First-principles data

Task: estimate the B3LYP result for CaH₄S₂Br₂ [#12].
Answer: calculated direct band gap 5.654 eV

Task: estimate the SevenNet-l3i5 (machine-learned potential) result for BiMg₂AsO₆ [#63].
Answer: volume 13.7 Å³ per atom

Q: What does PET-OMAD-S (machine-learned potential) give for KCsSe [#129]?
A: The volume is 38.3 Å³ per atom.

Q: What does TM give for Zn₃CdO₄ [#38] (remark: doubtful: the cell isn't fully relaxed)?
A: The electron effective mass is 0.08 m0.

Q: What does rVV10 give for HgB₂C₈N₈ [#164]?
A: The G_VRH is 5.62 GPa, the polycrystalline Young's modulus (Hill) is 15.23 GPa, the C11 is 28.36 GPa, the C12 is 16.47 GPa, the C13 is 9.30 GPa and the C33 is 31.66 GPa.

When CrSi2 (P6222) at ambient pressure is measured, the band gap is 0.3 eV (300 K).
Task: estimate the evGW@r2SCAN result for C40 CrSi2 [P6222] (at 10 GPa).
Answer: calculated band gap Eg 0.57 eV

Q: What does PET-OMAD-S (machine-learned potential) give for Sc₂Ba₂AsP [#74] (remark: without LO-TO splitting)?
A: The ω_max(Γ) is 303 cm⁻¹.

Task: estimate the rev-vdW-DF2 result for Pd₂CaP₄ [#139].
Answer: volume 19.3 Å³ per atom

Q: What does rVV10 give for Cu2MoBr6 [R-3] (+2.4% biaxial strain in the (0001) plane)?
A: The density of states within about 0.2 eV of the Fermi energy is 0.564 states/eV per atom, the spin polarisation in the vicinity of the Fermi level is 97.73 %, the largest on-site spin moment is 1.803 μ_B, the E_strain is 5.466 meV/atom and the direction-averaged in-plane stress σip (positive for tension) is 1.274 GPa.

Task: estimate the HSE06+D3(BJ) result for C5H3ClN2O2 [P1] (at 2 GPa) (remark: without LO-TO splitting).
Answer: ω_max(Γ) 3262 cm⁻¹

Q: What does r2SCAN meta-GGA give for La₂O₂Te (lanthanum oxytelluride) [#139] (uniaxial [110] strain of +1.5%)?
A: The average transverse strain is -0.380 %.

Q: What does LAK give for MgGe2S2Se [Immm] (remark: doubtful)?
A: The electron effective mass is 0.33 m0.

Task: estimate the DFT (PBEsol) result for CuAgAl2S2Se2 [P1].
Answer: formation enthalpy -0.68 eV atom⁻¹

As measured, GaCo2Nb (Fm-3m) has a saturation moment per atom of 0.4525 μB (5 K, SQUID magnetometry).
Task: estimate the r2SCAN meta-GGA result for GaCo₂Nb [#139].
Answer: net magnetic moment μ 0.50 μB per atom

Q: What does DFT (PBEsol) give for AlNaSbH [#186] (at the lattice parameters of NaAlAsH) (remark: without LO-TO splitting)?
A: The ω_max(Γ) is 1663 cm⁻¹.

Task: estimate the r2SCAN meta-GGA result for HfTa3Ti6Ir2 [R3m].
Answer: density of states within about 0.4 eV of the Fermi energy 0.848 states/eV per atom, highest zone-center phonon frequency of the computed cell 413.5 cm⁻¹ and ΔE_mix vs. R3̄m Ta₂Ti₃Ir and R3̄m Hf₂Ti₃Ir 2.110 meV/atom

Task: estimate the DFT (PBEsol) result for NbCs₃O₄ [#44].
Answer: mass density 4.521 g/cm3, mean NN distance 2.198 Å, cell length a 6.530 Å, length of lattice vector b 8.993 Å, c 6.950 Å and first-shell ⟨d⟩ at the Cs site 2.929 Å

In the lab, unstrained BaBiO3 (monoclinic distorted perovskite, C2/m) shows a highest zone-centre phonon of 570 cm⁻¹ (Raman scattering).
Q: What does DFT (PBEsol) give for rhombohedral BaBiO3 [R-3] (+1.12% shear strain between [1-100] and [0001]) (remark: doubtful: the cells may differ in a second way, such as a distortion that only some of them made, so their differences needn't come from the stated change; without LO-TO splitting)?
A: The ω_max(Γ) is 483 cm⁻¹.

Q: What does PBEsol+D3 give for LaLiSe₂ [#166]?
A: The formation enthalpy is -1.79 eV atom⁻¹.

Task: estimate the MACE-MPA-0 (machine-learned potential) result for AlInAg₂Te₂Se₂ [#1] (remark: without LO-TO splitting).
Answer: ω_max(Γ) 306 cm⁻¹

Task: estimate the DFT (PBEsol) result for InSc₂N₃ [#71] (biaxial ε∥ = +0.8%, (010) plane).
Answer: calculated direct band gap 1.504 eV

Task: estimate the DFT-LDA result for cubic Sr2Si [Fm-3m] (+1.6% biaxial strain in the (001) plane, other dimensions held).
Answer: calculated band gap Eg 0.29 eV

Q: What does PET-MAD-S 1.6 (machine-learned potential) give for AuRb₂F [#63]?
A: The softest optical mode frequency at q = 0 (negative if unstable) is -62.55 cm⁻¹.

Q: What does r2SCAN meta-GGA give for CrMo₃ [#71] (biaxial ε∥ = +2%, (001) plane)?
A: The calculated band gap Eg is 0.00 eV.

Q: What does DFT (PBEsol) give for BaNa₂S₂ [#139]?
A: The hole eff. mass (directional harmonic avg.) is 0.651 m0, the G_VRH is 15.37 GPa, the polycrystalline Young's modulus (Hill) is 40.78 GPa, the C11 is 80.61 GPa and the C12 is 13.44 GPa.

Q: What does r2SCAN meta-GGA give for Be₂TeSe [#65]?
A: The electron effective mass is 0.44 m0.

Q: What does PET-OMAD-S (machine-learned potential) give for Si₃Ge₄ [#166]?
A: The volume is 21.4 Å³ per atom.

Q: What does HSE06 hybrid DFT give for BaAl2O4 [P6322] (+1.5% uniaxial strain along [1-100])?
A: The average transverse strain is -0.398 %.

Q: What does vdW-DF3-opt2 give for Hf4PdGa [I422]?
A: The density of states within about 0.2 eV of the Fermi energy is 0.983 states/eV per atom.

Task: estimate the DFT (PBEsol) result for IrIn2 [C2/m] (+1.5% biaxial strain in the (001) plane).
Answer: density of states within about 0.2 eV of the Fermi energy 0.457 states/eV per atom, E_strain 3.901 meV/atom and direction-averaged in-plane stress σip (positive for tension) 1.897 GPa

In the lab, unstrained SrAg5 (P6/mmm) shows a volume of 21.47 Å³/atom (diffraction).
Q: What does optB88-vdW give for SrAg5 [P6/mmm] (-3% biaxial strain in the (11-20) plane)?
A: The volume is 21.4 Å³ per atom.

Task: estimate the MACE-MPA-0 (machine-learned potential) result for MgZn4SeTe4 [Imm2] (+2.4% uniaxial strain along [001], other dimensions held).
Answer: E_strain 3.105 meV/atom and uniaxial stress (+ tensile, − compressive) 1.394 GPa